crystal, symmetry, case, experiment, theory, remark, result
BeCd2SeTe2(100), I-4m2, 10.6 Å thin film, -, MS0, -, calculated lowest direct band-gap energy E_dir 1.631 eV
magnesium metavanadate (MgV2O6), C2/m, "As at the O position (As_O) (2-fold site), substitution level 1/36", -, DFT (LDA), doubtful: it includes the strain energy of another functional's geometry, substitutional energy 5.9 eV
BaCaP2Zn(100), Cmc2_1, 6.3 Å thin film, -, DFT-PBEsol, -, calculated lowest direct band-gap energy E_dir 0.577 eV
dicobalt nitride (Co2N), Pnnm, -, -, DFT-PBEsol, -, D(E) averaged from about 0.4 eV below to about 0.4 eV above EF 0.879 states/eV per atom
Co3NbTi2(001), Imma, 17.6 Å thin film, -, DFT-PBEsol, -, work function φ 4.3 eV
RbSnCl3, P21/m, "(100) surface, 16.5 Å film", -, DFT-HSE06, -, calculated band gap 4.1 eV
TaMo2B2, P4/mbm, "(100) surface, 12.1 Å film", -, DFT-r2SCAN, -, average nearest-neighbor distance 2.155 Å; slab thickness d between the centres of the outermost atoms 10.79 Å; min. internuclear distance 1.787 Å
Ca2Zn3Ge, Pmc21, "(010) surface, 7.7 Å film", -, DFT-r2SCAN, doubtful, D(E) averaged from about 0.2 eV below to about 0.2 eV above EF 0.570 states/eV per atom
AlCuNi, Cmcm, -, -, DFT-HSE06, -, calculated band gap 0.0 eV
Pt2SSe2Te, Pm, "neutral vacancy on the Se sublattice (V_Se) (site 1 of 4), 24-atom simulation cell", -, r2SCAN+D3(BJ), -, average outward displacement of the defect's nearest neighbors 0.012 Å; maximum atomic displacement in the host lattice 0.086 Å
Rb2K2Mg4BiSb3, I4mm, -, -, r2SCAN+rVV10, doubtful: it includes the strain energy of another functional's geometry, energy relative to the composition-weighted average of RbKMg2Bi2 and RbKMg2Sb2 in their P4mm forms 0.900 meV/atom
LiSnS2, R-3m, -, -, DFT-PBEsol, -, D(E) averaged from about 0.4 eV below to about 0.4 eV above EF 0.334 states/eV per atom
AsAu2Ca2Sb, P3m1, -, -, DFT-HSE06, -, calculated band gap 0.0 eV
Fe2Pt3(010), Fdd2, 9.7 Å thin film, -, DFT-HSE06, -, calculated band gap 0.0 eV
Hf5Se4, I4/m, -, -, DFT-r2SCAN, -, D(E) averaged from about 0.2 eV below to about 0.2 eV above EF 0.429 states/eV per atom
Ge3Ti4V(101), I4/mcm, 11.1 Å thin film, -, DFT-HSE06, -, D(E) averaged from about 0.2 eV below to about 0.2 eV above EF 0.463 states/eV per atom
Al16Pt7Ti6, Fm-3m, "Nb at the Ti position (Nb_Ti), substitution level 1/6", -, DFT-HSE06, -, D(E) averaged from about 0.4 eV below to about 0.4 eV above EF 0.229 states/eV per atom
CuZn2P2O8, P-1, -, -, r2SCAN+D3(BJ), -, enthalpy of formation -2.0 eV/atom
AlGeSc(100), C2/m, 16.4 Å thin film, -, DFT-HSE06, -, work function φ 3.5 eV
LaP2Rh2, Fmmm, "As at the P position (As_P) (4-fold site), substitution level 1/12", -, SOGGA, doubtful: it includes the strain energy of another functional's geometry, substitutional energy 0.7 eV
Al2LaSn2, Fmmm, -, -, DFT-r2SCAN, -, D(E) averaged from about 0.4 eV below to about 0.4 eV above EF 0.618 states/eV per atom
C14 Laves phase Co2Ta, -, "Mn at the Co position (Mn_Co) (site 1 of 2), substitution level 1/24", -, DFT-HSE06, "doubtful: the cells may be in different spin or electronic states, so their differences needn't come from the stated change", D(E) averaged from about 0.4 eV below to about 0.4 eV above EF 0.517 states/eV per atom; spin polarisation near the Fermi level 15.80 %; total spin moment per cell 52.14 μ_B; max. atomic spin moment ms 3.595 μ_B
rhombohedral Ba2BiO6Ta, -, "Mg at the Bi position (Mg_Bi), substitution level 1/4", "Ba2BiO6Ta (R-3): band gap 3.2 eV (film, 40 nm, optical absorption)", DFT-HSE06, -, calculated largest gap near EF 3.365 eV; calculated highest occupied to lowest unoccupied eigenvalue gap 0.000 eV
CaGe2PdPt, I-4m2, -, -, DFT-PBEsol, -, a-axis length 4.284 Å; lattice parameter c 10.08 Å; D_calc 8.738 g/cc; average nearest-neighbor distance 2.647 Å; average distance d_avg from Pd to the 4 nearest atoms 2.489 Å
AgCo2NbNi2, Imm2, -, -, DFT (LDA), doubtful, VRH shear modulus G 112.5 GPa; VRH Young's modulus 293.1 GPa; maximum phonon frequency at Γ (simulation cell) 412.5 cm^-1; energy relative to the composition-weighted average of NbCo4Ag and NbNi4Ag in their F-43m forms 9.575 meV/atom; Poisson's ratio νH in the Hill approximation 0.303; polycrystalline longitudinal sound velocity 6.241 km/s
CdHg3S6Zn2, P3m1, -, -, DFT-HSE06, doubtful: it includes the strain energy of another functional's geometry, enthalpy of formation -0.5 eV/atom
Ti6Al2O, P-3m1, -, -, PBEsol+DMFT, -, largest paramagnetic-state d-shell local moment at long times 0.227 μ_B; highest instantaneous on-site magnetic moment of the d electrons 1.649 μ_B; quasiparticle mass renormalisation 1.288
O6Ti2V, C222, "In at the vanadium position (In_V), substitution level 1/4", -, PBEsol+DMFT, -, largest paramagnetic-state d-shell local moment at long times 1.800 μ_B; highest instantaneous on-site magnetic moment of the d electrons 2.123 μ_B
BiCl6InK2, R3, "neutral K interstitial (K_i), 30-atom simulation cell", -, DFT-PBEsol, -, total spin moment per cell 1 μ_B; max. atomic spin moment ms 0.340 μ_B
MgLaSc2Pd4, R-3m, -, -, PET-OMAD-S (machine-learned potential), -, stiffness matrix element C44 27.57 GPa; Poisson's ratio νH in the Hill approximation 0.355; polycrystalline longitudinal sound velocity 4.008 km/s; polycrystalline shear wave velocity 1.899 km/s; Debye temperature from elastic constants 237.9 K
EuGa, C2/m, -, -, BEEF-vdW, -, magnetic moment per atom 3.5 Bohr magnetons per atom
PuGe3, Pm-3m, "(111) surface, 4.8 Å film", -, DFT-PBEsol, not the ground state, work function φ 3.5 eV